DFT results

| compound | symmetry | method | enthalpy of formation [eV/atom] | measured |
|---|---|---|---|---|
| ZrSeS | P3m1 | vdW-DF-cx | -1.5 | - |
| orthorhombic PtSi | Pnma | DFT-PBE | -0.7 | formation enthalpy = -120 kJ/mol (298.15 K) |
| LiZnN | F-43m | r2SCAN0 | -0.4 | formation enthalpy = -0.475 eV/atom (powder, high-temperature oxide melt drop solution calorimetry) |
| Rb4Ge(P2S6)2 | C2/c | r2SCAN+D4 | -0.8 | - |